Calculated properties

Calculations on AgVO3 (I-4m2) with PBE yield a magnetic moment per atom of 0.00 μB per atom.
Calculations on CrPdF₆ (#2) with r2SCAN+U+rVV10 yield a magnetic moment per atom of 0.00 μB per atom.
Calculations on LaRe3B2 (P6/mmm) with r2SCAN yield a magnetic moment per atom of 0.00 μB per atom.
With r2SCAN+U, we obtain for RuFeSr₄O₈ (#65) a magnetic moment per atom of 0.00 μB per atom.
Calculations on NiRbO₂ (#12) with r2SCAN yield a magnetic moment per atom of 0.00 μB per atom.
Calculations on LiBaMg3 (C2) with r2SCAN yield a magnetic moment per atom of 0.00 μB per atom.
With PBE, we obtain for Co₃Fe₆Ti (#65) a magnetic moment per atom of 1.86 μB per atom.
Experimentally, Fe3Th (R-3m) has a saturation moment per atom of 1.03 μB (PuNi3 type, 0 K). With r2SCAN, we obtain for PuNi3-type Fe₃Th (#166) a magnetic moment per atom of 1.62 μB per atom.
Calculations on RhGdAs (#62) with r2SCAN yield a magnetic moment per atom of 0.00 μB per atom.
With r2SCAN+rVV10, we obtain for BiTlSbTe₂ (#166) a magnetic moment per atom of 0.00 μB per atom.
With PBE, we obtain for Cs2AuI (R-3m) a magnetic moment per atom of 0.00 μB per atom.
Calculations on Hg₂LiCsS₃ (#17) with r2SCAN yield a magnetic moment per atom of 0.00 μB per atom.
Calculations on fergusonite TaHoO₄ (#15) with HSE06 (remark: 4f moments left out) yield a magnetic moment per atom of 0.00 μB per atom.
With PBE, we obtain for RhTaB (#62) a magnetic moment per atom of 0.00 μB per atom.
Calculations on KInBi2 (I4/mmm) with LDA yield a magnetic moment per atom of 0.00 μB per atom.
With PBE, we obtain for SnCuEr (#186) (remark: 4f moments left out) a magnetic moment per atom of 0.00 μB per atom.
Calculations on Hf12Ta2Sn (R-3) with r2SCAN yield a magnetic moment per atom of 0.00 μB per atom.
Calculations on HgCdTe2 (P-4m2) with r2SCAN+rVV10 yield a magnetic moment per atom of 0.00 μB per atom.
When UAsS (P4/nmm) is measured, the saturation moment per atom is 0.39 μB (4.2 K, spontaneous moment from easy-axis magnetisation). Calculations on UAsS (#129) with PBE yield a magnetic moment per atom of 0.79 μB per atom.
With r2SCAN+rVV10, we obtain for TaKS₃ (#63) a magnetic moment per atom of 0.00 μB per atom.
With r2SCAN, we obtain for Mn₂CuLiN₂ (#6) a magnetic moment per atom of 0.00 μB per atom.
With r2SCAN, we obtain for Sr2CuPtO6 (I4/m) a magnetic moment per atom of 0.30 μB per atom.
With r2SCAN, we obtain for AlScLa₂O₆ (#14) a magnetic moment per atom of 0.00 μB per atom.
Calculations on KBiO2 (Pm) with rev-vdW-DF2 yield a magnetic moment per atom of 0.00 μB per atom.